r2SCAN+D3 gives cubic yttrium sesquioxide in Ia-3 a compressional wave velocity v_p of 6.89 km s⁻¹, a transverse sound velocity v_t of 3.62 km s⁻¹ and a Debye temperature of 490 K. In experiments on it, the longitudinal speed of sound is 6.876 km/s (polycrystal, 99.99% dense, ultrasonic pulse-echo), the transverse speed of sound is 3.67 km/s (polycrystal, 99.99% dense, ultrasonic pulse-echo) and the Debye temperature is 460 K (approximate).
PBEsol gives FeAl2O4 in Fd-3m a formation energy per atom of -2.44 eV/atom. When it is measured, the formation enthalpy is -470 kcal/mol (298 K).
HLE17 gives hexagonal BBi3O9Te in P63 (geometry optimized with r2SCAN) a calculated minimum vertical gap between the valence and conduction bands of 3.40 eV.
G0W0@r2SCAN, plus r2SCAN's shift by spin-orbit coupling gives orthorhombic Na2S6Sn2Zn in Fdd2 (structure from r2SCAN with the rVV10 vdW correction) a calculated E_gap of 3.40 eV. In the lab, it shows a band gap of 2.71 eV (orthorhombic).
RPBE predicts that spinel zinc manganese oxide has an ω_max(Γ) with LO-TO splitting of 655 cm⁻¹.
HSEsol gives monoclinic neodymium dititanate in P21 an average volume per atom of 12.0 Å³/atom. In the lab, it shows a volume of 12.26 Å³/atom (293 K, diffraction).
r2SCAN+U predicts that magnetoplumbite-type SrM has a calculated minimum vertical gap between the valence and conduction bands of 2.15 eV. In experiments on it, the smallest direct gap is 1.7 eV.
HSE06 with spin-orbit coupling predicts that iridarsenite (IrAs2) in P21/c (on the r2SCAN structure) has a calculated minimum vertical gap between the valence and conduction bands of 1.56 eV.
RPBE gives YGG garnet a formation energy per atom of -2.36 eV/atom.
DD-RSH-CAM with spin-orbit coupling gives minium (trilead tetraoxide) (geometry optimized with r2SCAN) a calculated minimum vertical gap between the valence and conduction bands of 2.71 eV.
HSE06+D3 predicts that rock-salt lanthanum monotelluride in Fm-3m has a formation energy per atom of -1.86 eV/atom. Measurements on it find a formation enthalpy of -279.2 kJ/mol (298 K, Knudsen effusion mass spectrometry).
r2SCAN0 predicts that tetragonal CdSe4SnTl2 in I-42m (structure from r2SCAN with the rVV10 vdW correction) has a calculated E_gap of 2.00 eV. In experiments on it, the band gap is 1.39 eV (optical).
r²SCAN gives rock-salt SrO in Fm-3m an ε_∞ of 3.52. In the lab, it shows an electronic permittivity of 3.3 (rock salt).
revPBE+D3 gives wulfenite (lead molybdenum oxide) (remark: D3 may have made this false; of the electrons alone, at long wavelengths) a refractive index of 2.26 and a Δn of 0.0934. When it is measured, the refractive index is 2.26 (at 633 nm) and the size of the birefringence is 0.121 (wulfenite, at 589 nm).
r²SCAN predicts that chalcostibite copper antimony disulphide has a lattice parameter a of 6.087 Å, a b of 3.795 Å and a c lattice constant of 14.568 Å. Experimentally, it has a = 6.018, b = 3.796, c = 14.495 Å (diffraction, on the paper's own axes).
PET-OMat (a learned potential that was trained on PBE), at its own relaxed structure and not DFT's gives LBO (LBO) a formation energy per atom of -2.42 eV/atom. As measured, it has a formation enthalpy of -2335.9 kJ/mol (orthorhombic, 298 K).
PBE+U predicts that tetragonal cobalt(II) tantalate (CoTa2O6) in P42/mnm has a Co spin moment of 2.59 μ_B.
AM05 predicts that wurtzite gallium mononitride in P63mc has an average volume per atom of 11.4 Å³/atom. In the lab, it shows a volume of 11.52 Å³/atom (diffraction).
AM05 gives orthorhombic LaInO3 in Pnma an average volume per atom of 13.9 Å³/atom. In experiments on it, the volume is 13.97 Å³/atom (295 K, diffraction).
r²SCAN predicts that BaEr2ZnO5 in Pnma (on the r2SCAN+D4 structure) (remark: of the electrons alone, at long wavelengths) has a refractive index of 2.05 and a Δn of 0.0186.
PBE predicts that cubic Laves phase Al2Lu in Fd-3m has a formation energy per atom of -0.48 eV/atom.
AM05 gives rhombohedral PtTe in R-3m a formation energy per atom of -0.33 eV/atom.
r2SCANh gives covellite copper(II) sulphide in P63/mmc a formation energy per atom of -0.30 eV/atom. As measured, it has a formation enthalpy of -53.1 kJ/mol (covellite, 298.15 K).
r²SCAN predicts that bismuthinite (bismuth sulphide) has a cohesion energy of 3.11 eV/atom. In experiments on it, the cohesive energy is 1393.7 kJ/mol (298 K, standard enthalpy of atomisation).
r²SCAN gives hcp elemental erbium (remark: 4f moments left out) an Er spin moment of 0.34 μ_B. Measurements on it find an ordered moment of 9 μB (hcp, for Er, neutron diffraction).
r2SCAN0 gives Sr2Nb2O7 in Cmc21 a calculated minimum vertical gap between the valence and conduction bands of 5.52 eV. Experiment gives it a band gap of 3.9 eV (layered perovskite).
optB86b-vdW predicts that 1T-chromium ditelluride has a Cr spin moment of 2.68 μ_B.
BEEF-vdW gives CsCeCdSe3 in Cmcm a formation energy per atom of -1.42 eV/atom.
LC-ωPBE gives orthorhombic lithium gallium disulfide (LiGaS2) in Pna21 (geometry optimized with r2SCAN) a calculated E_gap of 9.28 eV. Measurements on LiGaS2 (Pna21) find a band gap of 4.15 eV.
revPBE gives monoclinic nickel tungsten oxide (NiWO4) in P2/c (remark: in its own antiferromagnetic order) a net magnetic moment μ of 0.00 μ_B/atom.
LDA gives antifluorite rubidium(I) oxide in Fm-3m a formation energy per atom of -1.19 eV/atom. In experiments on Rb2O (Fm-3m), the formation enthalpy is -330 kJ/mol, or -1.14 eV/atom (antifluorite, 298 K).
vdW-DF3-opt2 gives Cr5Si3 in I4/mcm a formation energy per atom of -0.29 eV/atom. Measurements on it find a formation enthalpy of -270 kJ/mol.